First-principles data

formula; symmetry; case; observed; functional; result
Mg₄SSeTe₂; P3m1, no. 156; -; -; PBE; "elastic stiffness coefficient c13 28.54 GPa; elastic stiffness coefficient c33 62.27 GPa; elastic stiffness coefficient c44 12.18 GPa; polycrystalline Poisson's ratio ν (Hill average) 0.345; vL (polycrystal) 4.224 km/s; polycrystalline transverse sound velocity 2.056 km/s"
MgGeN2; P3m1; +4.5% shear strain between [1-100] and [0001]; MgGeN2 (Pna21): band gap = 4.28 eV (film, optical transmittance); GW (G₀W₀@PBE); calculated VBM–CBM gap 1.25 eV
L21 Ni₂MnSn; -; -; saturation moment per atom = 1.05 μB (L21, spontaneous magnetisation at 4.2 or 5 K); AM05; magnetic moment 1.00 Bohr magnetons per atom
TaWGe₂; R-3m, no. 166; -; -; RPBE; "D(E) averaged from about 0.2 eV below to about 0.2 eV above EF 0.848 states/eV per atom; ⟨vF⟩ 3.797 10⁵ m/s"
YInGa₂Al₂P₆; Cm, no. 8; -; -; PBEsol; calculated VBM–CBM gap 1.19 eV
Na₃BN₂; P2₁/c, no. 14; ε_biax = +1.6% in the (100) plane, all other strains zero; -; revTPSS; electron effective mass 0.44 m_e
Sm3Ni7As2P2; C2/m; -; -; PBE; mean atomic volume 15.2 Å^3/atom
Zn₂SnSiO₆; R3, no. 146; +2.4% (0001) biaxial strain; -; r²SCAN; calculated VBM–CBM gap 2.72 eV